1. Pd$_{5}$Ge in C2/m, no. 12: DFT (PBEsol) electronic density of states near the Fermi level (within about 0.2 eV) 0.626 states/eV per atom
2. Li$_{4}$RbCsP$_{2}$ in Pmm2, no. 25: DFT (PBEsol) G$_{VRH}$ 12.78 GPa, Hill Young's modulus E$_{H}$ 32.12 GPa, max. Γ phonon freq. (computed cell) 468.0 cm-1, Poisson's ratio (Hill) 0.257, longitudinal acoustic velocity (polycrystalline average) 3.812 km s⁻¹, polycrystalline shear wave velocity 2.181 km s⁻¹
3. CaGeP$_{2}$O$_{8}$ in C2/m, no. 12: DFT (LDA) V/N 11.0 Å³/atom [lab value: CaGeP2O8 (C2/c): volume 11.48 Å³/atom (293 K, diffraction)]
4. RhNbSi in F$\bar{4}$3m, no. 216: DFT (PBEsol) V/N 16.6 Å³/atom [lab value: RhNbSi (Pnma): volume 14.48 Å³/atom (diffraction)]
5. RbBiIn2I6 in R3: DFT (PBEsol) lowest optical-branch frequency at the BZ center (negative for an imaginary mode) 22.89 cm-1
6. ZrHf$_{2}$C$_{3}$ in I4/mmm, no. 139: DFT (r2SCAN) V/N 12.7 Å³/atom
7. KC2O2 in C2/m: DFT (PBEsol) (remark: without LO-TO splitting) highest Γ-point phonon frequency 1798 cm-1
8. hexagonal GaInO$_{3}$ in P6$_{3}$/mmc, no. 194, shear strain of +0.75% between the [0001] and [11$\bar{2}$0] directions: HSE12 calculated lowest direct band-gap energy E$_{dir}$ 4.037 eV [lab value: unstrained GaInO3 (β-Ga2O3 type, C2/m): band gap 3.3 eV (approximate)]
9. ordered Ge$_{0.3}$Si$_{0.7}$ in Imm2, no. 44, uniaxially strained by +1% along [010]: hybrid DFT (HSE06) first-shell Ge bond distance (max.) 2.434 angstrom, average transverse strain -0.198 %
10. Ga$_{4}$InP$_{2}$As$_{3}$ in R3m, no. 160, under 3 GPa: hybrid DFT (HSE06) lowest optical-branch frequency at the BZ center (negative for an imaginary mode) 43.33 cm-1
11. ordered Hf$_{0.5}$Ti$_{0.5}$Se$_{2}$ in P2/m, no. 10, (100) in-plane biaxial strain of -1%: optB88-vdW calculated electronic band gap 0.00 eV
12. InPd$_{2}$Li in Fm$\bar{3}$m, no. 225: DFT (r2SCAN) electronic density of states near the Fermi level (within about 0.2 eV) 0.401 states/eV per atom, avg. Fermi velocity v$_{F}$ 7.864 10⁵ m/s
13. ZrHfGe$_{2}$As$_{2}$ in P4mm, no. 99: DFT (PBEsol) lattice parameter along the a axis 3.644 angstrom, c 8.227 angstrom, density 8.587 g/cc, average nearest-neighbor distance ⟨d$_{NN}$⟩ 2.686 angstrom
14. Sn$_{2}$Mg$_{2}$Se$_{3}$Te in Cm, no. 8: hybrid DFT (HSE06) calculated lowest direct band-gap energy E$_{dir}$ 1.107 eV
15. tungsten digermanide in I4/mmm, no. 139: hybrid DFT (HSE06) lowest optical-branch frequency at the BZ center (negative for an imaginary mode) 168.1 cm-1
16. Cu$_{2}$ZrSc$_{3}$ in P4/mmm, no. 123, (001) in-plane biaxial strain of +2.4%: DFT (PBEsol) (remark: doubtful) strain energy E$_{s}$ 9.400 meV/atom